Simulation summary

[MACE-MPA-0 (machine-learned potential)] KSr2RuO5 [Immm] (remark: not the ground state): ΔHf = -2.1 eV per atom
[rMS-RPBEl] GaBAl6N4As4 [P1] (remark: doubtful: it includes the strain energy of another functional's geometry): mixing enthalpy with respect to Cm GaAl3N2As2 and Cm BAl3N2As2 = -1.249 meV per atom
[r²SCAN] BaAlBO3F2 [P63/m]: cell length a = 4.886 Å, c lattice constant = 9.375 Å; vs experiment: a = 4.882, c = 9.398 Å (diffraction)
[PET-MAD-S 1.6 (machine-learned potential)] Mg4NbPd5 [P4/mmm]: incompressibility = 103 GPa
[r²SCAN] Co3Cu5 [R-3m], (11-20) surface plane, 3.7 Å film: work function φ = 4.4 eV
[PBEsol+DMFT] NbVS5 [P21/m]: maximum dynamically screened moment of a d shell in the paramagnetic state = 0.620 μ_B, largest instantaneous d-electron local moment = 1.880 μ_B
[r2SCAN+rVV10] Ge7C5 [Cm], Mn substituting for Ge (site 5 of 7), 1 in 21 (remark: doubtful: it includes the strain energy of another functional's geometry): energy of substitution = 0.2 eV
[HSEsol] Ag2CrBr6 [R-3], free-standing 2D crystal, 2 layers (remark: doubtful: the run may have ended in a false, metastable or unconverged electronic or spin state): magnetic moment = 0.2 μB per atom
[MACE-MPA-0 (machine-learned potential)] GdAgSi [P-62m], (10-10) surface plane, 12.1 Å film: γ_surf = 1.4 J/m2
[r²SCAN] NdNiSb2 [P4/nmm]: magnetic moment = 0.9 μB per atom
[r2SCAN+rVV10] ScRhCoIn [F-43m], (110) surface plane, 11.0 Å film: γ_surf = 2.0 J/m2
[RS-DDH] NaBTiO4 [I-4], Cd atom occupying a B lattice site (CdB), 1 in 5 (remark: doubtful: the k-mesh, or the interpolation on it, may be too coarse): computed widest DOS gap near the Fermi level EF = 5.857 eV, computed gap between the highest occupied and lowest unoccupied levels = 0.000 eV
[HSE06] TiTe [Pnma] (remark: doubtful: it includes the strain energy of another functional's geometry): ΔHf = -0.8 eV per atom
[r2SCAN+SOC] Hf5NbPd4Al6 [Amm2]: computed VBM–CBM gap = 0.0 eV
[r²SCAN] TiPtSi2 [Pmn21], (100) surface plane, 4.0 Å film: density of states within about 0.2 eV of the Fermi energy = 0.507 states/eV per atom
[LDA] Ta2NbIr [P42/mmc]: density of states within about 0.4 eV of the Fermi energy = 0.657 states/eV per atom